Simulation summary

Task: estimate the HSE06 hybrid DFT result for K2MgSiS4 (space group I-4).
Answer: calculated band gap 4.6 eV

Task: estimate the r2SCAN meta-GGA result for inverse spinel nickel indium sulfide (space group Imma).
Answer: calculated band gap 1.2 eV

Task: estimate the HSE06 hybrid DFT result for (ClO2F)2(Cl2)(ClF3)2 (space group P-1).
Answer: calculated band gap 3.0 eV

Task: estimate the evGW0 result for Ca2PbCl6 (space group P-6).
Answer: calculated band gap 5.8 eV

Q: What does HSE06 hybrid DFT give for LiCd2InS4 (space group Cm)?
A: The calculated band gap is 2.4 eV.

Task: estimate the HSE06 hybrid DFT result for barium zinc tantalate (Ba3ZnTa2O9) (space group P-3m1).
Answer: calculated band gap 5.0 eV

Task: estimate the HSE06 with spin-orbit coupling result for K2CuAuCl6 (space group I4/mmm).
Answer: calculated band gap 0.6 eV

Q: What does r2SCAN meta-GGA give for BaSmIr (space group P4/nmm) (remark: 4f levels left out)?
A: The calculated band gap is 0.0 eV.

Task: estimate the PBE0 result for BaPb2F6 (space group P-3m1).
Answer: calculated band gap 6.8 eV

Q: What does DD-RSH-CAM with spin-orbit coupling give for AgGaGeSe4 (space group I-4)?
A: The calculated band gap is 2.6 eV.
As measured, AgGaGeSe4 (tetragonal) has a band gap of 2.27 eV.

Q: What does HSEsol give for BaYAgTe3 (space group Cmcm)?
A: The calculated band gap is 1.2 eV.

Q: What does DFT (PBE) give for TaMnNi2 (space group I-4m2)?
A: The calculated band gap is 0.0 eV.

Task: estimate the HSE06 hybrid DFT result for Pb7Th3Si6O25 (space group P1).
Answer: calculated band gap 4.1 eV

Task: estimate the HSE06 hybrid DFT result for K2HfI6 (space group I4/m).
Answer: calculated band gap 3.1 eV

Q: What does HSE06 hybrid DFT give for (ClO2)BF4 (space group Cc)?
A: The calculated band gap is 4.1 eV.

Q: What does HSE06 hybrid DFT give for cubic perovskite CsCaCl3 (space group Pm-3m)?
A: The calculated band gap is 6.8 eV.

Q: What does DFT (PBE) give for lithium oxide (Li2O) (space group Pnma)?
A: The calculated band gap is 5.4 eV.
Experiment gives Li2O (Fm-3m) an optical gap of 6.6 eV (optical absorption).

Task: estimate the HSE06 hybrid DFT result for RbNa2BO3 (space group Pmmn).
Answer: calculated band gap 4.5 eV

Task: estimate the r2SCANh result for rhombohedral YOF (space group R-3m).
Answer: calculated band gap 6.4 eV
When it is measured, the band gap is 7.2 eV (powder).

Q: What does DD-r2SCANH give for AlPO4 (space group C2)?
A: The calculated band gap is 11.6 eV.
In the lab, AlPO4 (phase not stated) shows an optical gap of 8.1 eV.

Q: What does G0W0 with spin-orbit coupling give for BaTa2O6 (space group P63/mcm)?
A: The calculated band gap is 6.5 eV.
In experiments on BaTa2O6 (orthorhombic), the band gap is 4.1 eV.

Q: What does r2SCAN meta-GGA give for ScV2B2C (space group Cmmm)?
A: The calculated band gap is 0.0 eV.

Q: What does HSE06 hybrid DFT give for vacancy-ordered double perovskite rubidium hexachlorotitanate (space group Fm-3m)?
A: The calculated band gap is 3.5 eV.

Task: estimate the r2SCAN meta-GGA result for CsTlSn2Te6 (space group P1).
Answer: calculated band gap 1.1 eV

Q: What does r2SCAN meta-GGA give for KNaHgTe2 (space group P3m1)?
A: The calculated band gap is 0.2 eV.

Q: What does HSEsol give for K4YAc6Cl25 (space group Pm)?
A: The calculated band gap is 5.1 eV.

Task: estimate the HSE06 hybrid DFT result for Sm4Ni3WO12 (space group P-1) (remark: 4f levels left out).
Answer: calculated band gap 3.1 eV

Task: estimate the HSE06 hybrid DFT result for kiddcreekite (Cu6SnWS8).
Answer: calculated band gap 2.1 eV

Q: What does HSE06+D3 give for ordered Sr0.5Ca0.5AgBi (space group P3m1)?
A: The calculated band gap is 0.3 eV.

Task: estimate the r2SCAN meta-GGA result for potassium cyanide (KCN) (space group Cc).
Answer: calculated band gap 5.6 eV

Q: What does r2SCAN meta-GGA give for Ag2MgTe2 (space group P-3m1)?
A: The calculated band gap is 1.0 eV.

Task: estimate the HSE06 hybrid DFT result for Pt2SeBr2 (space group Immm).
Answer: calculated band gap 1.9 eV